First-principles data

3R-YCuO2 was studied in r²SCAN, where its lattice constant a equals 3.530 Å, its cell parameter along the c axis equals 17.07 Å, its ρ equals 4.991 g/cm^3, its avg. NN distance r_NN equals 1.933 Å and its mean interatomic distance between yttrium and its 6 nearest neighbouring atoms equals 2.282 Å. In the lab, it shows a = 3.53, c = 17.13 Å (3-layer polytype, powder).
argutite (germanium oxide) (+2% axial strain in the [110] direction) was studied in r²SCAN, where its lattice constant a equals 4.461 Å, its cell parameter along the c axis equals 2.851 Å, its ρ equals 6.125 g/cm^3, its avg. NN distance r_NN equals 1.875 Å, its shortest center-to-vertex distance in the Ge coordination polyhedron equals 1.869 Å and its d_max from Ge to its first coordination shell equals 1.954 Å. As measured, unstrained GeO2 (rutile, P42/mnm) has a = 4.403, c = 2.866 Å. As measured, unstrained GeO2 (α, tetragonal, P42/mnm) has a density of 6.239 g/cm³ (293 K).
orthorhombic Y2ScInN4 in Pmmm (under 5 GPa) was studied in r²SCAN, where its lattice constant a equals 3.347 Å, its cell parameter along the b axis equals 4.698 Å, its cell parameter along the c axis equals 6.669 Å, its ρ equals 6.233 g/cm^3, its avg. NN distance r_NN equals 2.331 Å and its shortest center-to-vertex distance in the In coordination polyhedron equals 2.349 Å.
monoclinic Na2LaBiTeS3 in Pm (+1% axial strain in the [001] direction) was studied in r²SCAN, where its lattice constant a equals 7.329 Å, its cell parameter along the b axis equals 4.229 Å, its cell parameter along the c axis equals 7.483 Å, its ρ equals 4.736 g/cm^3, its avg. NN distance r_NN equals 2.877 Å and its shortest center-to-vertex distance in the Bi coordination polyhedron equals 2.810 Å.
Within r²SCAN, orthorhombic SrPdH4 in Immm is found to have a lattice constant a of 4.175 Å, a cell parameter along the b axis of 5.030 Å, a cell parameter along the c axis of 7.055 Å, a ρ of 4.440 g/cm^3, an avg. NN distance r_NN of 1.807 Å and a mean interatomic distance between palladium and its 4 nearest neighbouring atoms of 1.632 Å.
Ta3ZrW2 in P4/mmm was studied in r²SCAN, where its lattice constant a equals 3.256 Å, its cell parameter along the c axis equals 10.19 Å, its ρ equals 15.40 g/cm^3, its avg. NN distance r_NN equals 2.806 Å, its shortest center-to-vertex distance in the Ta coordination polyhedron equals 2.748 Å and its d_max from Ta to its first coordination shell equals 3.256 Å.
rhombohedral Pb2Sn2S3Se in R-3m was studied in r²SCAN, where its lattice constant a equals 4.204 Å, its cell parameter along the c axis equals 41.20 Å, its ρ equals 6.532 g/cm^3 and its avg. NN distance r_NN equals 2.954 Å.
Within r²SCAN, orthorhombic TaW3Ni2 in Fmm2 is found to have a lattice constant a of 4.731 Å, a cell parameter along the b axis of 8.485 Å, a cell parameter along the c axis of 8.577 Å, a ρ of 16.40 g/cm^3 and an avg. NN distance r_NN of 2.492 Å.
tetragonal SrGaN in P4/nmm was studied in r²SCAN, where its lattice constant a equals 3.806 Å, its cell parameter along the c axis equals 7.743 Å, its ρ equals 5.074 g/cm^3, its avg. NN distance r_NN equals 2.099 Å, its shortest center-to-vertex distance in the N coordination polyhedron equals 1.840 Å and its d_max from N to its first coordination shell equals 1.840 Å.
NiCu2 in I4/mmm was studied in r²SCAN, where its lattice constant a equals 2.498 Å, its cell parameter along the c axis equals 10.61 Å, its ρ equals 9.318 g/cm^3, its avg. NN distance r_NN equals 2.484 Å, its shortest center-to-vertex distance in the Cu coordination polyhedron equals 2.484 Å and its d_max from Cu to its first coordination shell equals 2.532 Å.
GeAs2Te4 in R-3m was studied in r2SCAN+rVV10, where its lattice constant a equals 4.085 Å, its cell parameter along the c axis equals 40.28 Å, its ρ equals 6.271 g/cm^3, its avg. NN distance r_NN equals 2.872 Å, its shortest center-to-vertex distance in the Te coordination polyhedron equals 2.828 Å and its d_max from Te to its first coordination shell equals 2.999 Å. Experiment gives it a = 4.083, c = 40.38 Å (trigonal) and a density of 6.26 g/cm³ (trigonal, X-ray density).
Within r²SCAN, tetragonal Pt2CuAl in P4/mmm is found to have a lattice constant a of 3.971 Å, a cell parameter along the c axis of 3.488 Å, a ρ of 14.51 g/cm^3 and an avg. NN distance r_NN of 2.643 Å.
Cu3VS3Se in R3m was studied in r²SCAN, where its lattice constant a equals 7.748 Å, its cell parameter along the c axis equals 9.222 Å, its ρ equals 4.330 g/cm^3, its avg. NN distance r_NN equals 2.248 Å, its shortest center-to-vertex distance in the Cu coordination polyhedron equals 2.274 Å and its d_max from Cu to its first coordination shell equals 2.732 Å.
Within r²SCAN, ScCuS2 in R-3m is found to have a lattice constant a of 3.791 Å, a cell parameter along the c axis of 20.95 Å, a ρ of 3.297 g/cm^3 and an avg. NN distance r_NN of 2.235 Å.
hexagonal Y3IrPd2Al3 in P-62m was studied in r²SCAN, where its lattice constant a equals 7.035 Å, its cell parameter along the c axis equals 4.132 Å, its ρ equals 7.057 g/cm^3 and its avg. NN distance r_NN equals 2.752 Å.
rhombohedral VRh3 in R-3m was studied in r²SCAN, where its lattice constant a equals 5.336 Å, its cell parameter along the c axis equals 6.539 Å, its ρ equals 11.11 g/cm^3, its avg. NN distance r_NN equals 2.668 Å and its mean interatomic distance between vanadium and its 12 nearest neighbouring atoms equals 2.669 Å.
Within r²SCAN, rock-salt AlAs in Fm-3m is found to have a lattice constant a of 5.259 Å, a ρ of 4.654 g/cm^3, an avg. NN distance r_NN of 2.629 Å and a mean interatomic distance between arsenic and its 6 nearest neighbouring atoms of 2.629 Å. Experimentally, AlAs (cubic, F-43m) has a density of 3.76 g/cm³ (300 K).
monoclinic GaAl3N3P in Cm (-3% (010) biaxial strain) was studied in r²SCAN, where its lattice constant a equals 11.80 Å, its cell parameter along the b axis equals 3.381 Å, its cell parameter along the c axis equals 5.566 Å, its ρ equals 3.756 g/cm^3, its avg. NN distance r_NN equals 1.940 Å and its shortest center-to-vertex distance in the P coordination polyhedron equals 2.175 Å.
TaW4 in R-3m (-1% biaxial strain in the (11-20) plane) was studied in r²SCAN, where its lattice constant a equals 4.488 Å, its cell parameter along the c axis equals 13.69 Å, its ρ equals 18.94 g/cm^3, its avg. NN distance r_NN equals 2.719 Å, its shortest center-to-vertex distance in the Ta coordination polyhedron equals 2.742 Å and its d_max from Ta to its first coordination shell equals 2.775 Å.
Within r²SCAN, tetragonal BeMgCd2Te4 in P-42m is found to have a lattice constant a of 6.323 Å, a cell parameter along the c axis of 6.273 Å, a ρ of 5.089 g/cm^3, an avg. NN distance r_NN of 2.617 Å, a shortest center-to-vertex distance in the Te coordination polyhedron of 2.498 Å and a d_max from Te to its first coordination shell of 2.830 Å.
TiO in P-62m (+3% biaxial strain in the (0001) plane) was studied in r²SCAN, where its lattice constant a equals 5.127 Å, its cell parameter along the c axis equals 2.817 Å, its ρ equals 4.962 g/cm^3, its avg. NN distance r_NN equals 2.041 Å, its shortest center-to-vertex distance in the Ti coordination polyhedron equals 2.003 Å and its d_max from Ti to its first coordination shell equals 2.119 Å. Experiment gives unstrained TiO (P-62m) a = 4.994, c = 2.877 Å (single crystal, X-ray diffraction). Experiment gives unstrained TiO (phase not stated) a density of 4.95 g/cm³ (cubic).
NaLi2AgI4 in I-42m (-1.5% uniaxial strain along [110]) was studied in r²SCAN, where its lattice constant a equals 6.577 Å, its cell parameter along the c axis equals 13.35 Å, its ρ equals 3.752 g/cm^3, its avg. NN distance r_NN equals 2.826 Å, its shortest center-to-vertex distance in the Na coordination polyhedron equals 3.032 Å and its d_max from Na to its first coordination shell equals 3.032 Å.
HfSn2S5Se in Cm (-1.5% uniaxial strain along [001]) was studied in r2SCAN+D3(BJ), where its lattice constant a equals 13.69 Å, its cell parameter along the b axis equals 3.672 Å, its cell parameter along the c axis equals 8.673 Å, its ρ equals 5.164 g/cm^3, its avg. NN distance r_NN equals 2.562 Å and its shortest center-to-vertex distance in the S coordination polyhedron equals 2.522 Å.
Within r²SCAN, tetragonal AgCuHgSnTe4 in I-4 (under 6 GPa) is found to have a lattice constant a of 6.199 Å, a cell parameter along the c axis of 12.04 Å, a ρ of 7.188 g/cm^3, an avg. NN distance r_NN of 2.571 Å, a shortest center-to-vertex distance in the Ag coordination polyhedron of 2.679 Å and a d_max from Ag to its first coordination shell of 2.679 Å.